DFT results

| Compound | Symmetry | Functional | Remark | Result | experiment |
|---|---|---|---|---|---|
| RhPSe | Pca21 | DFT-PBE | - | magnetic moment per atom 0.00 μB/atom | - |
| Ta3Co3B2P | P-6 | DFT (r2SCAN) | - | ΔEf -0.62 eV/atom | - |
| Na2CrMoS4 | P2/m | DFT (r2SCAN) | - | density ρ 3.65 g/cc; cohesive energy per atom 4.02 eV/atom | - |
| Th2(CN2)N2 | C2/m | r²SCAN+rVV10 | - | calculated band gap Eg 2.40 eV | - |
| NaFeIr2O8 | P2 | r²SCAN+U | - | density ρ 7.40 g/cc; formation energy with respect to competing phases 56 meV per atom; N(EF) 0.09 per eV per atom | - |
| LaRe2Si2 | Imma | DFT-PBE | - | calculated band gap Eg 0.00 eV | - |
| GeCl4 | P21/c | r²SCAN+rVV10 | - | volume per atom 28.1 Å³ per atom | volume 29.76 Å³/atom (193 K, diffraction) |
| V3Se7 | C2/m | DFT-PBE | - | volume per atom 22.6 Å³ per atom | - |
| tetragonal TlInTe2 | I4/mcm | hybrid DFT (HSE06) | - | calculated minimum direct energy gap 1.21 eV | - |
| Al2SiO2N2 | Pm | DFT (r2SCAN) | - | volume per atom 10.9 Å³ per atom | - |
| SrNi3Rh2Sb3 | Cmcm | DFT-PBE | - | ΔEf -0.40 eV/atom | - |
| TiCl3 | R-3c | DFT-PBE | - | highest magnetic moment on any atom 0.82 μ_B; magnetization 0.12 T; absolute DOS spin polarization at EF 100 %; FM stabilisation energy against the most favourable competing order 28 meV per magnetic atom | - |
| TiV3O6 | R3 | r²SCAN+U | - | ΔEf -2.71 eV/atom | - |
| MnGeF8 | C2/c | r²SCAN+U | the magnetic order is undecided | highest magnetic moment on any atom 2.37 μ_B; magnetization 0.00 T; FM stabilisation energy against the most favourable competing order 0.0 meV per magnetic atom | - |
| MgTa3O5 | P-1 | DFT (r2SCAN) | - | ΔEf -2.59 eV/atom | - |
| UMnC2 | Pnma | r²SCAN+rVV10 | - | volume per atom 11.6 Å³ per atom | - |
| FeRhO3 | P63/mmc | r²SCAN+U | - | density ρ 6.43 g/cc; formation energy with respect to competing phases 15 meV per atom | - |
| Y2Mn2Co15 | R-3m | DFT (r2SCAN) | - | volume per atom 12.9 Å³ per atom | - |
| Mn2FeCl6 | C2/m | r²SCAN+U+rVV10 | - | magnetic moment per atom 0.00 μB/atom | - |
| Cs2AgBiF6 | Fm-3m | DFT (r2SCAN) | - | density ρ 5.64 g/cc; cohesive energy per atom 3.66 eV/atom | - |
| CdNiF5 | C2/c | r²SCAN+U | - | volume per atom 13.2 Å³ per atom | - |
| Cs2NaCeF6 | R-3m | r²SCAN+U | - | ΔEf -3.53 eV/atom | - |
| Cs3NO4 | P-43m | DFT (r2SCAN) | - | calculated band gap Eg 0.43 eV | - |
| TmHfPd4Sn2 | R-3m | DFT-PBE | 4f moments left out | magnetic moment per atom 0.00 μB/atom | - |